{"compound": "Co6In2CN", "space_group": "#225", "method": "SOGGA", "density of states N(E) averaged over approximately E_F ± 0.4 eV [states/eV per atom]": 0.869, "spin polarization near E_F [%]": -18.73, "frequency of the highest optical mode at Γ in the computed cell [cm-1]": 697.9, "largest on-site spin moment [μ_B]": 0.721, "ΔE_mix vs. Pm-3m Co3InN and Pm-3m Co3InC [meV atom⁻¹]": 9.058}
{"compound": "Mo2ReSSe5", "space_group": "Cm", "system": "-2.4% biaxial strain in the (001) plane, other dimensions held", "method": "rVV10", "density of states N(E) averaged over approximately E_F ± 0.2 eV [states/eV per atom]": 0.426, "average of the two in-plane principal stresses (tension taken as positive) [GPa]": -4.462}
{"compound": "BeCd2ZnSe4", "space_group": "#160", "method": "GGA-PBEsol", "remark": "doubtful", "average ε_∞": 7.375, "mean phonon thermal conductivity κ_ph at a temperature of 300 K [W/(m K)]": 3.474, "300 K lattice thermal conductivity (LTC) transverse to the c axis [W/(m K)]": 4.042, "c-axis lattice thermal conductivity at 300 K [W/(m K)]": 2.337, "isotopically pure lattice thermal conductivity κ_pure at 300 K, averaged over x, y and z [W/(m K)]": 3.552, "directionally averaged long-wavelength refractive index": 2.716}
{"compound": "Ti2Ge", "space_group": "#139", "method": "MACE-MPA-0 (machine-learned potential)", "V/N [Å³/atom]": 16.2}
{"compound": "MgPb2S2Se", "space_group": "#139", "method": "HSE06", "threshold energy for strong absorption (10 per micrometer) [eV]": 2.325, "reflectivity R(λ = 589 nm) [%]": 33.67, "n(589 nm)": 3.760, "n(193 nm)": 1.634, "extinction coefficient at 193 nm": 1.845}
{"compound": "MgMoN2", "space_group": "#194", "system": "-3% equibiaxial strain in (10-10)", "method": "optB88-vdW", "V/N [Å³/atom]": 9.3, "lab value": "unstrained MgMoN2 (P63/mmc): volume = 9.68 Å³/atom (298 K, diffraction)"}
{"compound": "CaLaIrCu", "space_group": "#156", "method": "LDA", "V/N [Å³/atom]": 22.9}
{"compound": "ScNiCuAl", "space_group": "F-43m", "method": "r²SCAN", "lowest zone-centre optic mode frequency (negative when imaginary) [cm-1]": 109.8}
{"compound": "MgScGa2", "space_group": "#123", "method": "r²SCAN", "ρλ along the c-axis [10⁻¹⁶ Ω m²]": 13.61}
{"compound": "Mn2GaGe", "space_group": "Fm-3m", "method": "HSE06", "theoretical band-gap energy [eV]": 0.00}
{"compound": "ReMoS3Te", "space_group": "#156", "method": "rev-vdW-DF2", "theoretical band-gap energy [eV]": 0.00}
{"compound": "MnAu2", "space_group": "#139", "system": "at the lattice parameters of TiAu2", "method": "PBEsol+DMFT", "largest paramagnetic-state d-shell local moment at long times [μ_B]": 3.911, "largest instantaneous d-shell magnetic moment [μ_B]": 3.997}
{"compound": "SnPbGe3Si3", "space_group": "#6", "system": "-1.6% equibiaxial strain in (001)", "method": "r²SCAN", "lowest zone-centre optic mode frequency (negative when imaginary) [cm-1]": 39.87}
{"compound": "Mg3Pd6Ag2Au", "space_group": "#12", "system": "+1.6% equibiaxial strain in (001)", "method": "HSE06", "V/N [Å³/atom]": 16.3}
{"compound": "SrCu5", "space_group": "#216", "system": "at the lattice parameters of SrAu5", "method": "HSE06", "theoretical band-gap energy [eV]": 0.00}
{"compound": "MgO", "space_group": "#156", "method": "HSE06", "V/N [Å³/atom]": 11.8, "lab value": "MgO (Fm-3m): volume = 9.34 Å³/atom (296 K, diffraction)"}